We ran DFT (PBEsol) on NbRuPtIr (P4mm) and found that its bulk modulus is 285 GPa.
We ran DFT (PBEsol) on Sn3PbSe4 (Pm-3m) and found that its bulk modulus is 57 GPa.
When YZn (R-3m) is calculated with PET-OMAD-S (machine-learned potential), the bulk modulus is 59 GPa. Measurements on YZn (Pm-3m) find a bulk modulus of 64.2 GPa (single crystal, from single-crystal elastic constants).
We ran PET-OMAD-S (machine-learned potential) on In4SbP3 (P-43m) and found that its bulk modulus is 57 GPa.